FeSi-type osmium monosilicide (P2₁3), (110) facet by r2SCAN -> surface energy per unit area 2.41 J/m2
KAlS₂ (I4/mcm) by HSE06 -> calculated E_g 4.94 eV
rock-salt ScN (Fm-3m), (100) surface by r2SCAN -> surface energy per unit area 1.36 J/m2
Al-doped 4H-SiC (10^17.55 cm⁻³) grown at 1500 °C with an anion share of 1 by r2SCAN (remark: an upper limit) -> log₁₀(compensating charge density/cm⁻³) 12
NiAlSi (F-43m) by r2SCAN -> calculated E_g 0.00 eV
Ge, doped with 10^19.45 cm⁻³ Ga, grown at 425 °C by r2SCAN -> log₁₀ of the free-hole density n_h in cm⁻³ 19.45, acceptor energy level 0.00847 eV, dopant chemical potential relative to saturation -0.531 eV
PtPb (P6/mmm) by PBE -> ΔE_f -0.05 eV per atom; vs lab value: PtPb (P63/mmc): formation enthalpy = -69 kJ/mol (give or take 0.034, by direct synthesis calorimetry)
BN (P63/mmc), (0001) surface by r2SCAN+rVV10 -> ionization potential 5.77 eV
zinc-doped GaP with a dopant concentration of 10^17 cm⁻³, grown at 900 °C and anion share 0 by HSE (33% exact exchange) defect energies in mass action (remark: in holes, at the solubility limit) -> base-10 logarithm of the doping limit per cm³ 18.24
GaZrS (P4/nmm) by r2SCAN+rVV10 -> magnetic moment per atom 0.00 μ_B/atom
Mg(pyrazine)2SiF6 at +1.25% strain by the DFT code (rVV10) -> pore limiting diameter (PLD) 3.65 Å, binding energy of CO₂ 48.4 kJ/mol, binding energy of C₂H₂ 53.6 kJ/mol
Mg2Hf3 (P-3m1) by r2SCAN -> volume per atom 22.5 Å³ per atom
RhPdAs (Pnma) by r2SCAN+rVV10 -> ΔE_f -0.50 eV per atom
AgTi₂NbS₆ (R3̄), (112̄0) facet by r2SCAN+rVV10 -> surface energy per unit area 0.59 J/m2
Th(NH₂)N (P2₁/c) by r2SCAN+rVV10 -> ΔE_f -1.12 eV per atom
γ-GeSe (P63mc) by r2SCAN+D4 -> ΔE_f -0.24 eV per atom; vs lab value: GeSe (Pnma): formation enthalpy = -50.3 kJ/mol (298.15 K)